Experiment gives BaAl2Te4 (P4/nbm) a volume of 34.77 Å³/atom (diffraction). BaAl2Te4 (space group I422) was studied in PBEsol, where its average volume per atom equals 34.0 Å³ per atom.
Within PBE, rhombohedral yttrium scandium gallium nitride (Y₂ScGaN₄) (space group R3m, #160) is found to have an electron band mass of 0.30 m_e.
The (010) surface of Cd5SeTe4 (space group R3m) (6.8 Å film) was studied in PBEsol, where its ionisation energy equals 5.31 eV.
A (112̄0) slab of rhombohedral ordered Ge₀.₂₅Si₀.₇₅ (space group R3m, #160) (H-terminated 7.8 Å slab) was studied in PBE, where its E_vac − E_CBM equals 3.45 eV.
Within B3LYP, a (110) slab of thortveitite-type cadmium pyrovanadate (5.5 Å thin film) is found to have an ionisation energy of 8.50 eV.
Within PBE, the (001) surface of LaLuO3 (space group P21/m) (13.3 Å film) is found to have a γ_surf of 1.57 J/m².
In the lab, SnO2 (rutile, P42/mnm) shows an ionisation energy of 8.5 eV. Within PBE+D3(BJ), the (0001) surface of SnO2 (space group P3121) (10.4 Å film) is found to have an ionisation energy of 7.21 eV.
Within PET-OMat-S (machine-learned potential), a (100) slab of tetragonal Nb₃Ga₂ intermetallic (space group P4/mbm, #127) (6.9 Å thin film) is found to have a γ_surf of 2.40 J/m².
An atomically thin sheet of 3R-molybdenum diselenide (3 ML) was studied in r2SCAN (remark: doubtful), where its ionisation energy equals 5.04 eV.
Within LDA, monoclinic indium gallium aluminum phosphide (InGa₃Al₂P₆) (space group C2, #5) (remark: doubtful: it includes the strain energy of another functional's geometry) is found to have a heat of formation of -0.43 eV per atom.
A slab model of the (001) surface of aluminum nitride (t ≈ 8 Å, outermost Al atoms replaced with Sc) was studied in revPBE, where its ionisation energy equals 2.26 eV.
Au2Ge (space group I41/amd) was studied in r2SCAN, where its average volume per atom equals 19.6 Å³ per atom.
A (110) slab of CsCl-type LaMg (8.4 Å thin film) was studied in PBE, where its workfunction equals 3.23 eV.
Within r2SCAN, a (010) slab of orthorhombic palladium nickel silicide (PdNiSi) (space group Amm2, #38) (22.5 Å thin film) (remark: doubtful: it includes the strain energy of another functional's geometry) is found to have a γ_surf of 1.64 J/m².
InAl2PAs2 (space group I-4m2) was studied in PET-MAD-S 1.6 (machine-learned potential), where its VRH shear modulus G equals 37.21 GPa, its VRH Young's modulus equals 94.16 GPa, its elastic modulus C11 equals 123.5 GPa, its elastic modulus C12 equals 27.31 GPa, its elastic modulus C13 equals 49.96 GPa and its elastic modulus C33 equals 99.80 GPa.
A neutral N vacancy (site 1 of 4) in In3GaN4 (space group P3m1) (32-atom cell) was studied in PBEsol, where its calculated width of the largest electronic gap close to EF equals 0.806 eV and its calculated energy gap between occupied and unoccupied states equals 0.000 eV.